Simulation summary

OFR2 predicts that ScCdGa [P-6m2] (on the lattice of ScAgGa) has a DOS within ~0.2 eV of EF of 0.616 states/eV per atom and a Fermi velocity averaged over the Fermi surface of 4.841 10⁵ m/s.

PBEsol gives tetragonal In2GaSbAs4 [#121] a DOS within ~0.2 eV of EF of 0.269 states/eV per atom.

r2SCAN+rVV10 gives rhombohedral Ni3AgCu2Al2 [#160] a DOS within ~0.2 eV of EF of 0.512 states/eV per atom.

HSE06 predicts that tetragonal YPt3Ge [#99] has a DOS within ~0.2 eV of EF of 0.336 states/eV per atom, an arithmetic mean of the Voigt and Reuss shear moduli of 55.86 GPa, a Young's modulus (Voigt–Reuss–Hill average) of 147.3 GPa, a stiffness matrix element C11 of 215.3 GPa, a stiffness matrix element C12 of 105.1 GPa and a stiffness matrix element C13 of 91.60 GPa.

r2SCAN gives tetragonal TiCr5Ga2 [#115] (+3% strain applied along the [100] axis) a DOS within ~0.2 eV of EF of 0.699 states/eV per atom, an energy relative to the unstrained structure of 9.639 meV per atom and a uniaxial tensile stress (negative in compression) of 8.649 GPa.

r2SCAN predicts that tetragonal HfCu2Zn [#123] (with the lattice vectors of TiCu2Zn) has a DOS within ~0.2 eV of EF of 0.551 states/eV per atom and a Fermi velocity averaged over the Fermi surface of 6.254 10⁵ m/s.

HSE06 predicts that orthorhombic SrCu2O3 [#65] (+3% strain applied along the [001] axis) has a DOS within ~0.2 eV of EF of 0.191 states/eV per atom.

PBEsol predicts that rhombohedral Ti2CuAl2 [#160] (-2% strain applied along the [0001] axis) has a DOS within ~0.2 eV of EF of 0.751 states/eV per atom, an energy relative to the unstrained structure of 4.197 meV per atom and a uniaxial tensile stress (negative in compression) of -4.426 GPa.

PBEsol gives tetragonal Mo4Fe [#87] a DOS within ~0.2 eV of EF of 0.797 states/eV per atom, a spin polarization around the Fermi energy of 17.46 % and a max. atomic spin moment ms of 2.229 μB.

LAK gives orthorhombic Ti2NbN3 [#71] (-3% biaxial (010) strain at constant perpendicular cell length) a DOS within ~0.2 eV of EF of 0.391 states/eV per atom.

TM gives tetragonal TaAg6Sb [#123] a DOS within ~0.2 eV of EF of 0.720 states/eV per atom.

MS1 predicts that orthorhombic TaMnNi5Rh [#47] (+1.6% [010] uniaxial strain, lateral dimensions fixed) has a DOS within ~0.2 eV of EF of 0.580 states/eV per atom, a spin polarization around the Fermi energy of -37.80 %, a max. atomic spin moment ms of 3.845 μB, an energy relative to the unstrained structure of 3.201 meV per atom and a uniaxial tensile stress (negative in compression) of 5.096 GPa.

r2SCAN+SOC predicts that hexagonal FeGe [P6/mmm] has a DOS within ~0.2 eV of EF of 0.525 states/eV per atom, a max. atomic spin moment ms of 2.366 μB and a highest atom-resolved orbital moment mL in absolute value of 0.047 μB. Experiment gives it an ordered moment of 1.7 μB (for Fe, roughly).

HSE06 gives orthorhombic LaPd [#63] a DOS within ~0.2 eV of EF of 0.588 states/eV per atom and a Fermi velocity averaged over the Fermi surface of 5.749 10⁵ m/s.

HSE06 gives monoclinic Al5N2As2Sb [#8] a DOS within ~0.2 eV of EF of 0.069 states/eV per atom.

r2SCAN predicts that tetragonal Ca2FeMoO6 [#123] (with the lattice vectors of Sr2FeMoO6) (remark: doubtful) has a DOS within ~0.2 eV of EF of 0.196 states/eV per atom, a spin polarization around the Fermi energy of -73.77 % and a max. atomic spin moment ms of 4.030 μB. In experiments on unstrained Ca2FeMoO6 (P21/c), the ordered moment is 4 μB (for Fe, neutron diffraction).

HSEsol gives AlB2-type niobium diboride [#191] a DOS within ~0.2 eV of EF of 0.281 states/eV per atom and a Fermi velocity averaged over the Fermi surface of 9.793 10⁵ m/s.

r2SCAN predicts that YCdAl4 [F-43m] has a DOS within ~0.2 eV of EF of 0.652 states/eV per atom.

r2SCAN-L gives cubic NbIr2 [#227] a DOS within ~0.2 eV of EF of 1.340 states/eV per atom.

LDA predicts that V3NiN [Pm-3m] has a DOS within ~0.2 eV of EF of 0.944 states/eV per atom.

MS-B86bl gives tetragonal LaPt2Pb2 [#129] a DOS within ~0.2 eV of EF of 0.579 states/eV per atom.

HSE12 predicts that tetragonal UWN4 [#123] ((001) in-plane biaxial strain of +1%) has a DOS within ~0.2 eV of EF of 0.090 states/eV per atom, an energy relative to the unstrained structure of 5.149 meV per atom and a half-trace of the in-plane stress tensor (compression negative) of 7.684 GPa.

r2SCAN gives tetragonal NpNi2Si2 [#139] (remark: not the ground state) a DOS within ~0.2 eV of EF of 0.973 states/eV per atom, a spin polarization around the Fermi energy of 1.55 % and a max. atomic spin moment ms of 3.336 μB.

mBEEF gives hexagonal CaIrO3 (calcium iridate) [#182] (at 6 GPa) a DOS within ~0.2 eV of EF of 0.530 states/eV per atom.

r2SCAN predicts that hexagonal Mn3Ge [#194] (+2.4% [1-100] uniaxial strain, lateral dimensions fixed) has a DOS within ~0.2 eV of EF of 0.644 states/eV per atom, a spin polarization around the Fermi energy of -1.32 % and a max. atomic spin moment ms of 2.461 μB. In the lab, unstrained Mn3Ge (hexagonal, breathing kagome, P63/mmc) shows an ordered moment of 2.2 μB (for Mn, 10 K, polarized neutron diffraction).

TPSS gives hexagonal Hf2CSb [#194] a DOS within ~0.2 eV of EF of 0.456 states/eV per atom.

PBEsol predicts that rhombohedral PbCd4SSe4 [#160] has a DOS within ~0.2 eV of EF of 0.088 states/eV per atom.

OFR2 predicts that monoclinic Au2Cu4Sn3 [#12] has a DOS within ~0.2 eV of EF of 0.298 states/eV per atom.

TM predicts that SrCaAu4Sn4 [P4mm] (remark: doubtful: the k-mesh, or the interpolation on it, may be too coarse) has a DOS within ~0.2 eV of EF of 0.398 states/eV per atom.

HSE06 predicts that monoclinic CoPdNi2Si4 [#6] ((001) in-plane biaxial strain of +3%) has a DOS within ~0.2 eV of EF of 0.167 states/eV per atom.

r2SCAN predicts that tetragonal ordered Fe3Ga0.5Al0.5 [#123] has a DOS within ~0.2 eV of EF of 0.399 states/eV per atom, a spin polarization around the Fermi energy of -40.55 %, an arithmetic mean of the Voigt and Reuss shear moduli of 51.46 GPa, a Young's modulus (Voigt–Reuss–Hill average) of 140.3 GPa, a stiffness matrix element C11 of 181.9 GPa and a stiffness matrix element C12 of 168.4 GPa.

PBEsol predicts that hexagonal terbium(III) oxide ((0001) in-plane biaxial strain of +2%) (remark: doubtful: the cells may be in different spin or electronic states, so their differences needn't come from the stated change) has a DOS within ~0.2 eV of EF of 2.467 states/eV per atom and an energy relative to the unstrained structure of 6.275 meV per atom.